Crystal & Symmetry & Case & lab value & Theory & Remark & Result \\
\hline
CsK$_2$ScP$_2$O$_8$ & P$\bar{3}$m1, #164 & +2.4% [11$\bar{2}$0] uniaxial strain, lateral dimensions fixed & - & HSE06 hybrid DFT & - & calculated band-gap energy 5.96 eV \\
MgScSi2 & P4/mmm & on the lattice of MgScGe2 & - & DFT (PBEsol) & - & electronic density of states near the Fermi level (within about 0.2 eV) 0.499 states/eV per atom; ħω_p (directional average) 6.644 eV; intraband plasma energy for polarisation parallel to the basal plane 7.095 eV; ħω_p,c 5.633 eV; orientation-averaged ρλ product 8.999 10⁻¹⁶ Ω m²; ρλ perpendicular to the c-axis 8.141 10⁻¹⁶ Ω m² \\
WFe & Cmmm, #65 & - & - & HSE06 hybrid DFT & - & average volume per atom 12.9 Å³/atom \\
Pt$_2$CuLi & Fm$\bar{3}$m, #225 & cell parameters taken from Pt$_2$CuZn & - & HSE06 hybrid DFT & - & calculated band-gap energy 0.00 eV \\
lutetium orthovanadate & P2/c, #13 & - & LuVO4 (I41/amd): band gap = 3.8 eV (single crystal) & PBEsol+U & - & calculated band-gap energy 2.10 eV \\
InAl$_4$P$_5$ & R3m, #160 & - & - & HSE06 hybrid DFT & - & calculated direct band gap 2.839 eV \\
yttrium indium oxide & P6$_3$/mmc, #194 & cell parameters taken from LaInO$_3$ & - & HSE06 hybrid DFT & - & calculated direct band gap 3.494 eV \\
Sc$_2$Ti$_2$BiSb & I4mm, #107 & - & - & PET-OMat-S (machine-learned potential) & without LO-TO splitting & top zone-centre optical mode 240 1/cm \\
KNaTl$_2$Cl$_4$ & P2/m, #10 & - & - & MACE-MPA-0 (machine-learned potential) & - & isotropic shear modulus μ (Hill approximation) 8.07 GPa; aggregate Young's modulus Y (VRH) 21.17 GPa; ν (Hill average) 0.311; longitudinal sound velocity v$_l$ (polycrystalline) 2.710 km/s; speed of sound (shear waves, polycrystal) 1.419 km/s; θ$_D$ from elastic constants 149.3 K \\
BaAgCuAs$_2$ & I$\bar{4}$m2, #119 & - & - & r2SCAN+SOC & - & electronic density of states near the Fermi level (within about 0.2 eV) 0.330 states/eV per atom \\
sodium nitride & Pm$\bar{3}$m, #221 & - & a = 4.725 Å (293 K, diffraction) & r2SCAN meta-GGA & - & theoretical density 1.320 g/cc; average nearest-neighbor distance 2.354 Å; a 4.709 Å; avg. NN distance at the Na site (2 neighbors) 2.354 Å \\
Zr$_4$TaAl & Amm2, #38 & - & - & PET-MAD-S 1.6 (machine-learned potential) & - & isotropic shear modulus μ (Hill approximation) 28.63 GPa; aggregate Young's modulus Y (VRH) 78.20 GPa; highest Γ-point phonon frequency of the simulation cell 262.4 1/cm; ν (Hill average) 0.366; longitudinal sound velocity v$_l$ (polycrystalline) 4.228 km/s; speed of sound (shear waves, polycrystal) 1.945 km/s \\
Li$_2$PtSb & F$\bar{4}$3m, #216 & - & - & DFT (PBEsol) & - & average volume per atom 15.5 Å³/atom \\
cubic magnesium stannide & - & - & band gap = 0.21 eV (antifluorite, 298 K) & HSE06 hybrid DFT & - & calculated band-gap energy 0.18 eV \\
CaSiTeO6 & P312 & - & - & HSE06 hybrid DFT & - & calculated direct band gap 5.703 eV \\
Mg4ZnO5 & R-3m & at 12 GPa & - & PET-MAD-S 1.6 (machine-learned potential) & - & κ$_l$,avg (300 K) 23.98 W/mK; basal-plane (⊥ c) lattice thermal conductivity at room temperature 28.84 W/mK; κ$_L$,c(300 K) 14.26 W/mK; κ$_l$,avg (300 K, no isotope scattering) 26.25 W/mK \\
Au$_2$ZnSiO$_4$ & I$\bar{4}$, #82 & cell parameters taken from Ag$_2$ZnSiO$_4$ & - & HSE06 hybrid DFT & doubtful & calculated direct band gap 0.841 eV \\
CsAlS$_2$ & C2/c, #15 & - & - & TASK & - & calculated band-gap energy 5.62 eV \\
ZrTa$_2$Mo$_6$ & P$\bar{3}$1m, #162 & - & - & r2SCAN meta-GGA & - & phonon-induced electrical resistivity parallel to the basal plane at room temperature 8.382 μΩ-cm; phonon-limited electrical resistivity ρ$_c$ at room temperature 8.074 μΩ-cm; λ$_e$-ph 0.335; electronic MFP λ$_e$ (T = 300 K) 10.90 nm \\
Mn$_3$Pt & Pm$\bar{3}$m, #221 & (110) in-plane biaxial strain of +3% & - & HSE06 hybrid DFT & - & net spin moment 3.00 Bohr magnetons per atom \\
Zr$_3$S$_2$Se$_2$Te$_2$ & C2/m, #12 & - & - & SCAN+rVV10 & - & formation energy per atom -1.43 eV per atom \\
Cu$_2$FeSiS$_4$ & I$\bar{4}$2m, #121 & - & - & SevenNet-l3i5 (machine-learned potential) & not the ground state & frequency of the lowest Γ-point optical mode (negative values denote imaginary frequencies) 77.56 1/cm \\
In$_2$Ga$_5$P$_7$ & I$\bar{4}$m2, #119 & - & - & r2SCAN meta-GGA & - & frequency of the lowest Γ-point optical mode (negative values denote imaginary frequencies) 53.21 1/cm; κ$_l$,avg (300 K) 40.83 W/mK; basal-plane (⊥ c) lattice thermal conductivity at room temperature 49.45 W/mK; κ$_l$,avg (300 K, no isotope scattering) 42.58 W/mK \\
Mg$_5$Pt$_3$ & Cmmm, #65 & - & - & HSE06 hybrid DFT & doubtful: it relaxed to a cell whose proportions differ from the given one's by over 8% & average volume per atom 16.6 Å³/atom \\